Simulation summary

Within GGA-PBEsol, trigonal CdZnSe₂ [#156] (+1.5% uniaxial strain along [0001]) is found to have a direction-averaged hole mass m_h (harmonic mean) of 0.181 m₀, an energy relative to the unstrained structure of 1.416 meV atom⁻¹ and a uniaxial stress (+ tensile, − compressive) of 1.260 GPa.

Within PBE+D3(BJ), Ba2PCl [R-3m] is found to have a calculated energy band gap of 1.1 eV.

Within EAM (force field), orthorhombic TiTaW₂ [#47] is found to have a Voigt–Reuss–Hill shear modulus of 95.96 GPa, a VRH Young's modulus of 249.7 GPa, a Poisson's ratio (Hill) of 0.301, an aggregate compressional wave velocity V_P of 4.773 km s⁻¹, a transverse wave speed c_T in a polycrystalline solid of 2.546 km s⁻¹ and a Debye characteristic temperature from elastic data of 331.1 K.

Mg2Zn3O5 [Cm] (-1% biaxial strain in the (001) plane) was studied in r²SCAN, where its energy relative to the unstrained structure equals 1.145 meV atom⁻¹ and its mean in-plane stress σ_∥ (positive = tensile) equals -1.450 GPa.

K2NiF4-type distrontium titanate (at 10 GPa) was studied in HSE, where its calculated energy band gap equals 3.6 eV. As measured, Sr2TiO4 (K2MgF4-type layered perovskite, I4/mmm) at ambient pressure has a band gap of 3.46 eV (powder, diffuse reflectance spectroscopy).

Within rev-vdW-DF2, rhombohedral SrSnS₃ [#160] (at 6 GPa) is found to have a lattice constant a of 3.937 Å, a cell length c of 24.61 Å, a mass per unit volume of 4.562 g/cm³, a mean distance to the closest neighbouring atom of 2.699 Å, a shortest Sr–neighbor distance in the first coordination shell of 2.768 Å and a distance from strontium to the furthest atom in its first coordination sphere of 2.985 Å.

Within HSE06@PBE, tetragonal CsBiNb₂O₇ [#123] is found to have a calculated energy band gap of 3.5 eV.

Within GGA-PBEsol, trigonal YScAlN₃ [#156] (+1.5% biaxial strain in the (0001) plane) is found to have an energy relative to the unstrained structure of 6.831 meV atom⁻¹ and a mean in-plane stress σ_∥ (positive = tensile) of 6.501 GPa.